DFT results

GGA-PBE run on CsPbClI2 (Pmmm) finished: formation energy = -1.26 eV per atom
r²SCAN run on Pb3S2Se (Immm) (remark: doubtful: it includes the strain energy of another functional's geometry) finished: formation energy = -0.68 eV per atom
GGA-PBEsol run on copper scandium oxide (CuScO2) (P-6m2) finished: formation energy = -2.08 eV per atom
GGA-PBEsol run on Hf4Ni7Ge6 (Im-3m) finished: formation energy = -0.65 eV per atom
AM05 run on B2 TiRu finished: formation energy = -0.73 eV per atom [measured: formation enthalpy = -154 kJ/mol (by calorimetry)]
GGA-PBE run on PbSi2CGe2 (Imm2) finished: formation energy = 0.45 eV per atom
GGA-PBEsol run on PdNiGe2 (P2_1/m) finished: formation energy = -0.43 eV per atom
PET-OMat-S (machine-learned potential) run on CrTi4NbN6 (P-3m1) finished: formation energy = -1.42 eV per atom
r²SCAN run on PtTe (P6_3mc) (remark: doubtful: it includes the strain energy of another functional's geometry) finished: formation energy = -0.12 eV per atom
PET-OMat-S (machine-learned potential) run on Mn2AlBi (Pmn2_1) finished: formation energy = 0.18 eV per atom
r²SCAN run on Ti2SiGe3 (Cm) finished: formation energy = -0.13 eV per atom
PET-OMAD-S (machine-learned potential) run on Ga2NAs (P3m1) finished: formation energy = -0.13 eV per atom
MACE-MPA-0 (machine-learned potential) run on KFe2Hg9 (P6/mmm) finished: formation energy = 0.18 eV per atom
PET-OMAD-S (machine-learned potential) run on YGa4N5 (Immm) finished: formation energy = -0.43 eV per atom
SevenNet-l3i5 (machine-learned potential) run on TaNbAsP (Cm) finished: formation energy = -0.79 eV per atom
MACE-MPA-0 (machine-learned potential) run on LiCNi3 (Pm-3m) finished: formation energy = -0.10 eV per atom
GGA-PBE run on CaCuNiP2 (I-4m2) (remark: doubtful: it includes the strain energy of another functional's geometry) finished: formation energy = -0.71 eV per atom
SevenNet-0 (machine-learned potential) run on Ag4Cl3Br (P4/mmm) finished: formation energy = -0.33 eV per atom
GGA-PBEsol run on SnSiSe4 (C2) finished: formation energy = -0.25 eV per atom
GGA-PBEsol run on GeSi7C8 (P3m1) finished: formation energy = -0.19 eV per atom
PET-OMat-S (machine-learned potential) run on CoNi4Si10 (I4/mmm) finished: formation energy = -0.39 eV per atom
r²SCAN run on Ni3CdGe4S8 (Pm) (remark: doubtful: it includes the strain energy of another functional's geometry) finished: formation energy = -0.24 eV per atom
rev-vdW-DF2 run on HfPtS2Se2 (P-3m1) finished: formation energy = -0.94 eV per atom
PBE+D3(BJ) run on TiSSe (P3m1) finished: formation energy = -1.28 eV per atom
r²SCAN run on AgCu2Al (R3m) finished: formation energy = -0.07 eV per atom
r²SCAN run on gadolinium sesquioxide (Gd2O3) (P-4m2) (remark: doubtful: it includes the strain energy of another functional's geometry) finished: formation energy = -3.53 eV per atom [measured: Gd2O3 (Ia-3): formation enthalpy = -1819.6 kJ/mol (298.15 K)]
PET-MAD-S 1.6 (machine-learned potential) run on Ca4PNbS8 (C2/m) finished: formation energy = -1.48 eV per atom
GGA-PBEsol run on NiAsTe (Immm) finished: formation energy = -0.04 eV per atom
r²SCAN run on Sn2Ge5C (R3m) finished: formation energy = 0.31 eV per atom
LDA run on SnSi3C2Ge2 (R3m) finished: formation energy = 0.18 eV per atom
vdW-DF-cx run on Ba2SrTi3O9 (Pm) (remark: doubtful: it includes the strain energy of another functional's geometry) finished: formation energy = -3.59 eV per atom
GGA-PBEsol run on tantalum(IV) carbide (TaC) (P6_3/mmc) finished: formation energy = -0.44 eV per atom [measured: TaC (Fm-3m): formation enthalpy = -144.63 kJ/mol (298 K)]